First-principles data

When orthorhombic Ta₂ZrC₃ (space group Immm) is calculated with r2SCAN meta-GGA, the formation energy from the elements is -0.87 eV atom⁻¹.
We ran r2SCAN meta-GGA on tetragonal MgO (space group I4/m) (remark: without LO-TO splitting) and found that its top zone-centre optical mode is 682 cm-1. Measurements on MgO (rocksalt, Fm-3m) find a highest zone-centre phonon of 396 cm⁻¹ (single crystal, 300 K, infrared spectroscopic ellipsometry).
When monoclinic SnGeSTe (space group Pm) (ε_biax = +1% in the (100) plane) is calculated with optB86b-vdW, the elastic strain energy is 1.110 meV atom⁻¹ and the mean in-plane normal stress in the tension-positive convention is 0.644 GPa.
We ran PET-OMat-S (machine-learned potential) on tetragonal Al₆Rh₄ReMn (space group I4/mmm) and found that its polycrystalline transverse sound velocity is 3.374 km s⁻¹ and its θD from the mean sound velocity is 468.0 K.
When monoclinic HgLi₂SiS₃Te (space group Cm) is calculated with MACE-MPA-0 (machine-learned potential), the VRH shear modulus G is 14.89 GPa, the E_VRH is 38.43 GPa, the Poisson's ratio (Hill) is 0.291, the aggregate compressional wave velocity VP is 3.502 km s⁻¹, the polycrystalline transverse sound velocity is 1.903 km s⁻¹ and the θD from the mean sound velocity is 220.5 K.
We ran r2SCAN meta-GGA on orthorhombic Zn₂BaGe₂ (space group Fmmm) and found that its volume is 21.6 Å^3/atom.
When orthorhombic CuCd₂Ti₆ (space group Fmmm) (+1.5% [010] uniaxial strain) is calculated with r2SCAN meta-GGA, the minimum optical phonon frequency ω_min at the Γ point (imaginary modes negative) is 85.69 cm-1.
We ran MACE-MPA-0 (machine-learned potential) on tetragonal Al₄Ir₅Ge (space group P4/mmm) (+1% [110] uniaxial strain) (remark: without LO-TO splitting) and found that its top zone-centre optical mode is 392 cm-1.
We ran AM05 on orthorhombic Ga₂NAs (space group Pmc2₁) and found that its N(E) within ~0.4 eV of EF is 0.057 states/eV per atom.
When trigonal Au₂Ca₂AsP (space group P3m1) is calculated with PET-MAD-S 1.6 (machine-learned potential), the minimum optical phonon frequency ω_min at the Γ point (imaginary modes negative) is 37.60 cm-1.
We ran DFT (PBEsol) on Cs2RbScF6 (space group Fm-3m) (on the lattice of Cs2RbAlF6) and found that its static k value is 9.8.
We ran optPBE-vdW on trigonal SnInTe₃ (space group P3̄1m) and found that its minimum optical phonon frequency ω_min at the Γ point (imaginary modes negative) is 26.59 cm-1.
When tetragonal PdCoTi₄ (space group P4/mmm) is calculated with r2SCAN meta-GGA, the formation energy from the elements is -0.37 eV atom⁻¹.
When Heusler NbCo2Al (space group Fm-3m) (+0.8% biaxial strain in the (001) plane) is calculated with HSE06 hybrid DFT (remark: without LO-TO splitting), the top zone-centre optical mode is 315 cm-1.
When monoclinic Sr₂GeO₄ (space group P2₁/m) is calculated with PBEsol+D3(BJ) (remark: doubtful: it includes the strain energy of another functional's geometry), the formation energy from the elements is -2.58 eV atom⁻¹.
We ran r2SCAN meta-GGA on monoclinic ZnAgSO₄F (space group C2/c) (constrained to the NaZnSO₄F lattice) and found that its minimum optical phonon frequency ω_min at the Γ point (imaginary modes negative) is 12.24 cm-1.